| compound | symmetry | method | result | expt. |
|---|---|---|---|---|
| AlInGa2P3As | Cm, monoclinic | LAK | E_mix (ref. In2Ga2P3As and Al2Ga2P3As, both Fmm2) -0.574 meV/atom | - |
| Bi4O7 | P-1, triclinic | DD-r²SCANH | calculated E_gap 2.57 eV | band gap = 1.89 eV (optical gap quoted from earlier work) |